orthorhombic In3GaPAs3 in Pmm2, no. 25 by PBEsol -> volume per atom 26.1 Å³ per atom
Co3ZnF8 in P2/m, +1.5% uniaxial strain along [010] by PBEsol -> total magnetic moment per atom 0.75 μB/atom
orthorhombic WTiO4 in Pmmm, no. 47 by vdW-DF2 -> volume per atom 11.6 Å³ per atom
corundum-type gallium oxide, uniaxial strain ε = +1% along [0001] by PW91 -> theoretical energy band gap 2.71 eV [observed: unstrained Ga2O3 (α, corundum, R-3c): band gap = 5.1 eV]
cubic zinc telluride (ZnTe) in F-43m, no. 216, +3% (001) biaxial strain, out-of-plane dimension fixed by HSE06@PBE -> theoretical minimum direct band gap 1.831 eV [observed: unstrained ZnTe (F-43m): band gap = 2.39 eV (2 K)]
SnIn2Te4, isolated sheet by r2SCAN -> E_vac − EF 5.08 eV
tetragonal HfMoS5 in I4mm, no. 107 by PBE -> E_form -0.48 eV per atom
NbMoReWS8 in Pmm2, -2% biaxial strain in the (010) plane by LDA -> volume per atom 16.2 Å³ per atom
orthorhombic silica (SiO2) in Imma, no. 74, -0.8% (100) biaxial strain by r2SCAN (remark: without LO-TO splitting) -> highest Γ-point phonon frequency 1277 cm^-1 [observed: unstrained SiO2 (P42/mnm): highest zone-centre phonon = 966.2 cm⁻¹ (Raman)]
rhombohedral Ge3Si3N8 in R3, no. 146, -0.8% (10-10) biaxial strain by PET-OMat-S (machine-learned potential) -> strain-induced change in total energy 1.857 meV/atom, average in-plane stress (σxx + σyy)/2 (tensile > 0) -3.534 GPa
cubic NaSn2 in Fd-3m, no. 227 by PBE+D3(BJ) -> volume per atom 28.7 Å³ per atom [observed: NaSn2 (C2/m): volume = 28.91 Å³/atom (150 K, diffraction)]
monoclinic scandium(III) sulfide (Sc2S3) in C2/m, no. 12, uniaxial strain ε = +1% along [010] by SevenNet-0+D3(BJ) (machine-learned potential) -> strain-induced change in total energy 0.600 meV/atom, σ (uniaxial, tension positive) 0.940 GPa
trigonal Pb2CdS3 in P-3m1, no. 164 by PBE -> E_form -0.53 eV per atom
tetragonal TlCoRhF6 in P42nm, no. 102 by r2SCAN -> maximum spin magnetic moment on a single atom 2.760 Bohr magnetons
monoclinic hafnium silicate (HfSiO4) in P2, no. 3 by RPBE (remark: doubtful) -> harmonic mean of the directional hole effective masses 2.239 m0
tetragonal SRO in I4/mcm, no. 140, uniaxial strain ε = +3% along [110] by r2SCAN -> N(E) within ~0.2 eV of EF 0.290 states/eV per atom, spin polarization near the Fermi level -81.18 %, maximum spin magnetic moment on a single atom 1.478 Bohr magnetons [observed: unstrained SrRuO3 (Pnma): ordered moment = 1.4 μB (for Ru, neutron powder diffraction)]
monoclinic Sc2AlGa3Sb6 in Cm, no. 8, at a pressure of 1.5 GPa by PBE -> N(E) within ~0.4 eV of EF 0.466 states/eV per atom
CaF2-type cobalt disilicide by PBE -> N(E) within ~0.2 eV of EF 0.350 states/eV per atom, mean Fermi velocity ⟨vF⟩ 7.390 10⁵ m/s
trigonal HfZrSSe3 in P3m1, no. 156 by PBE -> theoretical energy band gap 0.24 eV
tetragonal Te2MoO9 in P4/mmm, no. 123 by MS2 -> N(E) within ~0.4 eV of EF 0.160 states/eV per atom
monoclinic GeSiN2O in Cm, no. 8, -2.4% (001) biaxial strain by PBEsol -> unit-cell parameter a 9.949 Å, b-axis length 2.913 Å, unit-cell parameter c 4.816 Å, theoretical density 3.860 g cm⁻³, ⟨dNN⟩ 1.698 Å, distance from germanium to the furthest atom in its first coordination sphere 1.836 Å
trigonal In2GaP3 in P3m1, no. 156 by PBE+D3(BJ) -> theoretical minimum direct band gap 0.429 eV
hexagonal ScInO3 in P63/mmc, no. 194 by HSE06 -> theoretical minimum direct band gap 3.943 eV
hexagonal VAl in P-6m2, no. 187 by LAK -> N(E) within ~0.2 eV of EF 0.565 states/eV per atom, mean Fermi velocity ⟨vF⟩ 3.871 10⁵ m/s
Ag5CuSn6 in P-3m1, -1.5% biaxial strain in the (0001) plane by r2SCAN (remark: doubtful) -> strain-induced change in total energy 4.698 meV/atom
In3GaSe2S2 in P3m1, +3% biaxial strain in the (0001) plane by rev-vdW-DF2 -> volume per atom 28.3 Å³ per atom
rhombohedral TaVCN in R3m, no. 160 by MACE-MPA-0 (machine-learned potential) -> volume per atom 10.1 Å³ per atom
NbVMoO8 in Cm, +2% uniaxial strain along [001], other dimensions held by r2SCAN -> CBM effective mass 1.32 m0
rhombohedral CoAg in R-3m, no. 166, uniaxial strain ∥ [0001]: +2.25%, transverse dimensions constant by MACE-MPA-0 (machine-learned potential) -> strain-induced change in total energy 4.055 meV/atom, σ (uniaxial, tension positive) 3.848 GPa
tetragonal GeSi4C5 in I-4, no. 82 by PBEsol -> C13 132.9 GPa, C33 377.7 GPa, C44 231.3 GPa, Poisson's ratio from the Hill-averaged bulk and shear moduli 0.173, empirically predicted hardness HV 27.03 GPa, vL (polycrystal) 10.88 km/s
tetragonal Sr2MgSn2O7 in P-421m, no. 113 by SevenNet-0 (machine-learned potential) -> volume per atom 17.2 Å³ per atom
tetragonal CdBa2Ca2Pd3O8 in P4/mmm, no. 123 by MACE-MPA-0 (machine-learned potential) -> E_form -1.71 eV per atom